formula, symmetry, case, theory, remark, result, experiment
Ni3Sb, P63/mmc, at 15 GPa, LDA+SOC, -, electronic DOS in a window of about ±0.2 eV centered on the Fermi energy 0.696 states/eV per atom, -
Ti4FeRh, P4/mmm, -, AM05, -, electronic DOS in a window of about ±0.2 eV centered on the Fermi energy 0.827 states/eV per atom, -
Ta2WMoN4, P3m1, -, DFT (LDA), -, electronic DOS in a window of about ±0.2 eV centered on the Fermi energy 0.293 states/eV per atom, -
barium iron tantalate, P4/mmm, under biaxial strain of +0.8% in the (001) plane, BLYP, not the ground state, electronic DOS in a window of about ±0.2 eV centered on the Fermi energy 0.224 states/eV per atom; spin polarization P close to the Fermi level -64.71 %; maximum local spin moment 3.655 Bohr magnetons; E_strain 1.249 meV per atom; half-trace of the in-plane stress tensor (compression negative) 1.782 GPa, -
Cs2RbCoO6, Fm-3m, -, DFT (LDA), "doubtful: the run may have ended in a false, metastable or unconverged electronic or spin state", electronic DOS in a window of about ±0.2 eV centered on the Fermi energy 1.504 states/eV per atom; spin polarization P close to the Fermi level -11.63 %; maximum local spin moment 1.709 Bohr magnetons, -
Rh5GaP, P4/mmm, -, DFT (r2SCAN), -, electronic DOS in a window of about ±0.2 eV centered on the Fermi energy 0.683 states/eV per atom; isotropic shear modulus μ (Hill approximation) 87.65 GPa; Hill Young's modulus EH 234.1 GPa; elastic modulus C11 325.5 GPa; elastic modulus C12 187.6 GPa; elastic modulus C13 195.0 GPa, -
MnCo, Pm-3m, -, WC, -, electronic DOS in a window of about ±0.2 eV centered on the Fermi energy 0.882 states/eV per atom; average band velocity magnitude at EF 3.257 10⁵ m/s; spin polarization P close to the Fermi level 80.99 %; maximum local spin moment 2.683 Bohr magnetons, -
Nb2Pt, P4/nmm, -, optB86b-vdW, -, electronic DOS in a window of about ±0.2 eV centered on the Fermi energy 0.841 states/eV per atom, -
Heusler TaCo2Al, -, under biaxial strain of -1% in the (001) plane, BLYP, -, electronic DOS in a window of about ±0.2 eV centered on the Fermi energy 0.418 states/eV per atom; average band velocity magnitude at EF 2.922 10⁵ m/s; spin polarization P close to the Fermi level 18.26 %; maximum local spin moment 0.979 Bohr magnetons, unstrained TaCo2Al (Fm-3m): ordered moment = 0.75 μB (for Co)
YCo2NiGa4, R-3m, -0.5% uniaxial deformation along [0001], DFT (r2SCAN), -, electronic DOS in a window of about ±0.2 eV centered on the Fermi energy 0.522 states/eV per atom; E_strain 0.174 meV per atom; applied uniaxial stress (σ > 0 for tension) -0.752 GPa, -
TiNi3Al5, Imm2, -, MS2, -, electronic DOS in a window of about ±0.2 eV centered on the Fermi energy 0.557 states/eV per atom, -
Sn3Si2C3, Fmm2, on the lattice of Ge3Si2C3, DFT (r2SCAN), -, electronic DOS in a window of about ±0.2 eV centered on the Fermi energy 0.073 states/eV per atom, -
Zr4NbGa3, I4/mmm, -, MS1, -, electronic DOS in a window of about ±0.2 eV centered on the Fermi energy 0.378 states/eV per atom, -
CsKUBr6, F-43m, -, DFT (PBEsol), doubtful, electronic DOS in a window of about ±0.2 eV centered on the Fermi energy 1.118 states/eV per atom; spin polarization P close to the Fermi level 100 %, -
TaRh3Co3Al, Amm2, +1.5% shear strain between [001] and [010], DFT (r2SCAN), -, electronic DOS in a window of about ±0.2 eV centered on the Fermi energy 0.804 states/eV per atom; E_strain 1.020 meV per atom; shear stress τ 1.696 GPa, -
IrSn, R-3m, -, optB88-vdW, -, electronic DOS in a window of about ±0.2 eV centered on the Fermi energy 0.596 states/eV per atom; average band velocity magnitude at EF 5.515 10⁵ m/s; isotropic shear modulus μ (Hill approximation) 45.05 GPa; Hill Young's modulus EH 123.3 GPa; Hill-averaged Poisson ratio 0.369; longitudinal acoustic velocity (polycrystalline average) 3.947 km/s, -